DFT results

copper aluminum sulfide in P6₃/mmc, No. 194
functional: M06-2X
calculated min. direct gap: 5.137 eV
median photon energy of the optical transitions: 9.963 eV
measured: CuAlS2 (chalcopyrite, I-42d): band gap 3.49 eV (direct)

KScHfTiO₆ in F4̄3m, No. 216
functional: QSGW
calculated min. direct gap: 3.503 eV

CuAu-ordered Ga₂PAs, +2% (001) biaxial strain
functional: GW (G₀W₀@PBE)
calculated min. direct gap: 1.327 eV
measured: GaP0.5As0.5 (alloy, F-43m): smallest direct gap 2.04 eV (polycrystal, 1e+17 carriers per cm³, 300 K, electroreflectance)

Cd₃ZnS₄ in C2/m, No. 12
functional: HSE06
calculated min. direct gap: 1.213 eV

SrPbMo2O8 in I-4, on the lattice of CaPbMo2O8
functional: PBEsol
calculated min. direct gap: 2.892 eV

thallium hexafluoroantimonate in R3̄, No. 148
functional: HSE06
calculated min. direct gap: 6.154 eV
arithmetic mean of the Voigt and Reuss shear moduli: 5.80 GPa
Hill Young's modulus EH: 14.80 GPa
relative energy vs. the R3̄m polymorph: -0.32 meV atom⁻¹
polycrystalline longitudinal sound velocity: 1.907 km/s
speed of sound (shear waves, polycrystal): 1.062 km/s

C₃H₅N₅ in P2₁/c, No. 14, under 1 GPa
functional: DD-RSH-CAM
calculated min. direct gap: 6.997 eV

InAl4PAs4 in Imm2
functional: r2SCAN-L
calculated min. direct gap: 1.569 eV

C20H28Br2O4 in P21/c
functional: r2SCAN+D3(BJ)
calculated min. direct gap: 4.164 eV

B₂NSb, freestanding sheet
functional: r2SCAN
calculated min. direct gap: 0.356 eV

CuGaOS in P2₁/c, No. 14
functional: M06-HF
calculated min. direct gap: 7.574 eV
median photon energy of the optical transitions: 14.11 eV

zinc metasilicate in Ibam, No. 72, -2% strain applied along the [001] axis
functional: HSE06
calculated min. direct gap: 5.622 eV

SiO2 in P6322, -2% uniaxial strain along [1-100]
functional: HSE06
calculated min. direct gap: 7.409 eV
ΔE vs. the undeformed cell: 1.914 meV atom⁻¹
σ_uniaxial (tensile > 0): -1.521 GPa
measured: unstrained SiO2 (P42/mnm): optical gap 8.75 eV (single crystal, 290 K, optical absorption threshold)

Pb₂Hg₂SSe₃ in P3m1, No. 156
functional: ωB97X
calculated min. direct gap: 5.016 eV

HfSnSe₄ in P3̄m1, No. 164, +1% (0001) biaxial strain
functional: r2SCAN+rVV10
calculated min. direct gap: 1.369 eV

zinc(II) selenide in R3m, No. 160
functional: PBEsol
calculated min. direct gap: 1.259 eV
measured: ZnSe (F-43m): band gap 2.58 eV (298 K)

In₃AlP₃As in Cm, No. 8, +2.4% (010) biaxial strain
functional: r2SCAN+D3(BJ)
calculated min. direct gap: 0.983 eV

Ag₆AsPS₆ in R3, No. 146, under 1.5 GPa
functional: HSE06@PBE
calculated min. direct gap: 2.489 eV

ZrSeTe in I2₁2₁2₁, No. 24
functional: GW (G₀W₀@PBEsol)
calculated min. direct gap: 2.455 eV

Mg2SiO4 in Cmc21
functional: HSE06
calculated min. direct gap: 6.782 eV
measured: Mg2SiO4 (forsterite, Pnma): band gap 8.4 eV (single crystal)

Mg₂Zn₃Se₃Te₂ in Cm, No. 8
functional: B3LYP
calculated min. direct gap: 2.642 eV

C₁₉H₁₅NO₆S₄ in P1̄, No. 2, under 0.5 GPa
functional: PBEsol
calculated min. direct gap: 0.724 eV

K₃NaAu₂As₂ in Pm, No. 6, under 2 GPa
functional: HSE06
calculated min. direct gap: 1.515 eV

gallium(II) sulfide in R3̄m, No. 166, -2% (101̄0) biaxial strain
functional: MN12-SX
calculated min. direct gap: 2.709 eV
measured: GaS (3-layer polytype, R-3m): band gap 2.55 eV (film, room-temperature photoluminescence)

AlIn₃Br₁₂ in C2, No. 5, +1.6% (100) biaxial strain
functional: sX-LDA
calculated min. direct gap: 3.498 eV

CsAuC₂ in P4₂/mmc, No. 131
functional: HSE06
calculated min. direct gap: 2.978 eV
orientationally averaged effective hole mass (harmonic average): 0.816 m₀

Cs₂H₄AsPO₈ in C2, No. 5
functional: optB88-vdW
calculated min. direct gap: 4.381 eV

ZnAs₂F₁₂ in P1̄, No. 2, under 1.5 GPa
functional: r2SCAN+D3(BJ)
calculated min. direct gap: 5.372 eV

C2H6N10S2 in P-1, -0.5% biaxial strain in the (001) plane
functional: PBE0-1/3
calculated min. direct gap: 4.794 eV

Cd6S2Se3Te in Pm, +1.6% uniaxial strain along [001], other dimensions held
functional: r2SCAN
calculated min. direct gap: 0.741 eV

Cs₂InCl₅ in P4/mmm, No. 123
functional: LDA
calculated min. direct gap: 2.781 eV

Ba₂Cu₂STeF₂ in P4mm, No. 99
functional: MN15
calculated min. direct gap: 3.957 eV